Calculated properties

HSE06+SOC gives hole-type charge carriers in rhombohedral Bi6SeO12 (R-3, no. 148) a Seebeck coefficient (1e+18 cm⁻³ doping, 900 K) of 772 μV K⁻¹, a Seebeck coefficient (1e+19 cm⁻³ doping, 900 K) of 574 μV K⁻¹, a Seebeck coefficient (1e+20 cm⁻³ doping, 900 K) of 376 μV K⁻¹ and a Seebeck coefficient (1e+21 cm⁻³ doping, 900 K) of 182 μV K⁻¹.
r²SCAN+SOC gives electrons in the conduction band of monoclinic magnesium zinc oxide Mg5ZnO6 (C2/m, no. 12) a Seebeck coefficient (1e+18 cm⁻³ doping, 600 K) of -450 μV K⁻¹, a Seebeck coefficient (1e+19 cm⁻³ doping, 600 K) of -257 μV K⁻¹ and a Seebeck coefficient (1e+20 cm⁻³ doping, 600 K) of -95 μV K⁻¹.
r²SCAN+U predicts that CoPdPt2O6 (Cmmm) has a vibrational free energy F_vib at T = 50 K of 74 meV/atom, a vibrational free energy F_vib at T = 100 K of 72 meV/atom, a vibrational free energy F_vib at T = 200 K of 64 meV/atom, a vibrational free energy F_vib at T = 298 K of 50 meV/atom, a vibrational free energy F_vib at T = 600 K of -30 meV/atom and a vibrational free energy F_vib at T = 1000 K of -189 meV/atom.
r²SCAN+rVV10 predicts that trigonal europium magnesium antimonide EuMg2Sb2 (P-3m1, no. 164) (300 K) has a lattice thermal conductivity along the a axis of 6.2 W/(m·K), a b-axis lattice thermal conductivity of 6.2 W/(m·K) and a LTC along the c-axis of 6.5 W/(m·K). Experiment gives EuMg2Sb2 (P-3m1) a thermal conductivity of 3.7 W/(m K) (polycrystal, 304 K, less the electrons' part).